Computed values

* Nd10OSe14 [I41/acd]: PBE lattice parameter along the a axis 15.757 Å, cell parameter along the c axis 20.839 Å; vs experiment: a = 15.598, c = 20.629 Å (293 K, diffraction)
* face-centered cubic iridium: MS2 longitudinal wave velocity vl 5.68 km s⁻¹, transverse acoustic velocity 3.32 km s⁻¹, Debye temperature 454 K; vs experiment: longitudinal speed of sound = 5380 m/s, or 5.38 km/s (fcc, 293 K), transverse speed of sound = 3.29 km/s (polycrystal), Debye temperature = 425 K (A1)
* BiSbTeSe2 [R3m]: revPBE+D3 clamped-ion dielectric permittivity ε(∞) 33.8; vs experiment: BiSbTeSe2 (alloy, R-3m): electronic permittivity = 35 (in the basal plane, infrared reflectance and interference fringes)
* iridium trisilicide [P63mc]: revPBE average volume per atom 16 Å³/atom; vs experiment: volume = 13.57 Å³/atom (diffraction)
* rock-salt EuSe [Fm-3m]: vdW-DF-cx lattice parameter along the a axis 6.002 Å; vs experiment: a = 6.191 Å (298 K)
* YAG garnet: BLYP (remark: of the electrons alone, at long wavelengths) refractive index n 1.88, Δn 0.000; vs experiment: refractive index = 1.83 (cubic, single crystal, at 589 nm, synthetic)
* geikielite (magnesium titanate) [R-3]: PBEsol lattice parameter along the a axis 5.050 Å, cell parameter along the c axis 13.859 Å; vs experiment: a = 5.054, c = 13.905 Å (geikielite, powder, 298 K, after cooling from 890 C, X-ray diffraction)
* PbFCl-type bismuth oxide bromide, after r2SCAN+rVV10 structural relaxation: HLE17 computed smallest direct gap 3.02 eV; vs experiment: smallest direct gap = 3.0 eV (293 K, optical absorption)
* C14 TaFe2: BLYP lattice parameter along the a axis 4.833 Å, cell parameter along the c axis 7.986 Å; vs experiment: a = 4.816, c = 7.868 Å (C14)
* CaCl2-type CaBr2 [Pnnm]: r2SCAN lattice parameter along the a axis 6.587 Å, cell length b 6.931 Å, cell parameter along the c axis 4.338 Å; vs experiment: a = 6.584, b = 6.871, c = 4.342 Å (diffraction, on the paper's own axes)
* cubic MnV2O4: PBE+U average volume per atom 11 Å³/atom; vs experiment: volume = 11.04 Å³/atom (diffraction)
* Tl4CdI6 [P4/mnc]: PBEsol average volume per atom 35 Å³/atom; vs experiment: volume = 37.16 Å³/atom (293 K, diffraction)
* B1 lithium chloride: PBE+D3 E_form -2.0 eV per atom; vs experiment: formation enthalpy = -408.4 kJ/mol (cubic, 298 K)
* δ-tungsten carbide: r2SCAN polycrystalline shear modulus G 298 GPa, polycrystalline Young's modulus E 718 GPa, orientation-averaged Poisson's ratio 0.206, C11 740 GPa, C12 243 GPa, C13 177 GPa; vs experiment: shear modulus = 280 GPa, Young's modulus = 710 GPa, Poisson's ratio = 0.22 (298 K), C11 = 720 GPa (single crystal), C12 = 254 GPa (single crystal), C13 = 267 GPa (single crystal)
* theta-copper dialuminide [I4/mcm]: B3LYP average volume per atom 15 Å³/atom; vs experiment: volume = 14.96 Å³/atom (diffraction)
* jamesonite Pb4FeSb6S14: PBE+U (remark: it relaxed far from the starting structure) site-resolved spin magnetic moment of Fe 3.46 μB
* Na3VB6O13 [P212121], r2SCAN-optimized structure: CAM-B3LYP computed smallest direct gap 8.44 eV
* TlAgTe2 [I-4m2], after r2SCAN+rVV10 structural relaxation: GLLB-SC computed electronic band gap 0.0 eV; vs experiment: TlAgTe2 (phase not stated): band gap = 0.6 eV
* CsCl-type ErAu: BLYP lattice parameter along the a axis 3.625 Å; vs experiment: a = 3.535 Å (diffraction)
* cesium silver bismuth chloride double perovskite: r2SCAN0 computed electronic band gap 3.8 eV; vs experiment: band gap = 2.77 eV (double perovskite)
* hcp cadmium: revPBE+D3, Reuss's bound, as under hydrostatic pressure bulk modulus B0 55 GPa; vs experiment: bulk modulus = 46.7 GPa (hcp)
* Nb3Br8 [R-3m]: LDA E_form -1.0 eV per atom
* rubidium dihydrogen phosphate [I-42d]: PBE0 computed smallest direct gap 7.97 eV
* rock-salt RbH [Fm-3m]: HSEsol computed electronic band gap 3.7 eV; vs experiment: optical gap = 4.91 eV (at an unstated temperature, by optical transmission)
* holmium cobaltite [Pnma], geometry optimized at the r²SCAN+U level: LC-ωPBE (remark: 4f levels left out) computed electronic band gap 8.4 eV
* α-quartz germania: PET-OMATPES (a learned potential that was trained on r2SCAN), at its own relaxed structure and not DFT's E_form -1.7 eV per atom; vs experiment: formation enthalpy = -551 kJ/mol (hexagonal, 298 K)
* defect chalcopyrite zinc indium telluride: r2SCAN computed smallest direct gap 1.32 eV; vs experiment: smallest direct gap = 1.87 eV (reflectivity)
* Co2FeSi [Fm-3m]: BEEF-vdW average volume per atom 11 Å³/atom
* Ti2CS MAX phase: rVV10 lattice parameter along the a axis 3.228 Å, cell parameter along the c axis 11.317 Å; vs experiment: a = 3.2, c = 11.2 Å (hexagonal)
* zinc-blende InAs [F-43m]: MS2 longitudinal wave velocity vl 4.08 km s⁻¹, transverse acoustic velocity 2.22 km s⁻¹, Debye temperature 239 K; vs experiment: longitudinal speed of sound = 4.28 km/s, transverse speed of sound = 2.35 km/s, Debye temperature = 247 K (zinc blende)
* lithium metagermanate [Cmc21], after r2SCAN+rVV10 structural relaxation: r2SCAN clamped-ion dielectric permittivity ε(∞) 2.87
* pyrite-type osmium ditelluride: r2SCAN average volume per atom 22 Å³/atom; vs experiment: volume = 21.81 Å³/atom (diffraction)